* In3AlN2As2 (R3m): DFT (PBE) volume 21 Å³ per atom
* BaLa₂Zr (P6̄m2): DFT (PBEsol) density of states within about 0.2 eV of the Fermi level 1.476 states/eV per atom
* HfS₃, sheet, +0.8% biaxial strain in its plane: MACE-MPA-0+D3(BJ) (machine-learned potential) energy relative to the unstrained cell 1.149 meV/atom, mean in-plane stress, positive in tension 1.002 N/m
* B₂NAs (C2/m), on the lattice of B2NP: rVV10 mean distance to the nearest neighbour 1.620 Å, mean distance from the As site to its 3 nearest neighbours 2.112 Å
* BaEuNi₄P₄ (C2/m), +2.4% biaxial strain in the (100) plane: DFT (PBEsol) largest spin moment on one atom 6.481 μB, energy relative to the unstrained cell 5.981 meV/atom, mean in-plane stress, positive in tension 2.475 GPa
* vacancy-ordered double perovskite Rb₂TiCl₆ (Fm3̄m): r2SCAN meta-GGA formation energy -2.1 eV per atom [experiment: formation enthalpy -1778 kJ/mol (powder, 298.15 K, National Bureau of Standards evaluation of solution calorimetry and decomposition pressures)]
* Sc₂InN₃ (I4/mmm): r2SCAN meta-GGA volume 12 Å³ per atom
* MgLu₂TiO₆ (P4/mmm), on the lattice of MgLa2TiO6: DFT (PBE) hole mass (harmonic mean over directions) 1.338 m_e
* Pb2SnTiO6 (Pmm2): DFT (PBE) lowest optical phonon at the zone centre (negative if imaginary) 23.46 cm⁻¹
* CoNi3W8 (Pm-3m): SevenNet-l3i5 (machine-learned potential) lowest optical phonon at the zone centre (negative if imaginary) 54.45 cm⁻¹
* B₃NP₂ (P3m1): DFT (PBEsol) hole mass (harmonic mean over directions) 0.359 m_e
* Cd₇ZnSe₈ (P3m1): DFT (PBEsol) lowest optical phonon at the zone centre (negative if imaginary) 14.38 cm⁻¹